Simulation summary

* C$_4$CuN$_6$ (P4$_2$/mnm): DFT-r2SCAN largest spin moment on one atom 0.717 μB [measured: C4CuN6 (Pnnm): ordered moment 1.05 μB (powder, for Cu)]
* orthorhombic AlMnS₄Y (#74): DFT (LDA) (remark: not the ground state; doubtful: the moment doesn't fit the electron count, so bands are partly filled on this k-mesh) largest spin moment on one atom 4.133 μB
* MnSe$_4$SnZn (Imma): DFT-HSE06 largest spin moment on one atom 4.530 μB
* Ag$_2$BiCl$_6$Tl (R3), neutral Ag monovacancy (site 2 of 2), 30-site supercell: mBEEF largest spin moment on one atom 0.126 μB
* BCrF$_6$In (P1): DFT-HSE06 largest spin moment on one atom 3.672 μB, median energy of the optical transitions 9.714 eV
* NaRhF6 (Fm-3m), (001) surface, 8.3 Å film: r2SCAN+rVV10 largest spin moment on one atom 1.100 μB
* F$_6$MoNa(001) surface (Fm$\bar{3}$m), film 8.3 angstroms in thickness: DFT-HSE06 largest spin moment on one atom 0.853 μB
* bismuth ferrite (BiFeO$_3$) (R$\bar{3}$): HLE17 largest spin moment on one atom 4.018 μB [measured: BiFeO3 (R3c): ordered moment 3.75 μB (for Fe)]